DFT results

formula & space group & system & functional & remark & calculated band gap [eV] & measured \\
\hline
Na$_3$BN$_2$ & P2$_1$/c & +0.8% biaxial strain in the (100) plane & PBEsol & - & 1.6 & - \\
SnSi$_5$C$_6$ & P3m1 & -1% uniaxial strain along [1-100] & HSE06@PBE & - & 1.4 & - \\
ZnHgS$_2$ & P3m1 & - & mBJ & - & 1.7 & - \\
Zn$_3$CdS$_2$Te$_2$ & P$\bar{4}$m2 & -1.6% biaxial strain in the (001) plane & HSE06@PBE & - & 1.5 & - \\
PtSnS2Se2 & P3m1 & - & PBE & - & 0.0 & - \\
Bi$_2$Sb$_2$Se$_3$Te$_3$ & Pm & -0.5% biaxial strain in the (001) plane & HSE06 & - & 0.4 & - \\
Sn$_2$Au$_5$Ag & Pm & on the lattice of AgCu5Sn2 & PBE & - & 0.0 & - \\
Ga$_3$AlB$_4$N$_4$P$_4$ & P$\bar{6}$m2 & +3% biaxial strain in the (0001) plane & HSE06@PBE & doubtful: the k-points may have missed a band edge, or a crossing of bands & 0.6 & - \\
PdWSi & Pnma & +1% biaxial strain in the (001) plane & PBE & - & 0.0 & - \\
AlBN$_2$ & P$\bar{6}$m2 & at 1 GPa & HSE06 & - & 3.5 & - \\
Pb$_2$SSe & R$\bar{3}$m & - & HSE06@PBE & - & 0.6 & PbS0.5Se0.5 (alloy, Fm-3m): band gap = 0.33 eV (300 K) \\
3R-MoSSe & - & at 2 GPa & LDA & - & 0.5 & MoSSe (Janus 1H monolayer, P3m1): optical gap = 1.75 eV (monolayer, 77 K, photoluminescence) \\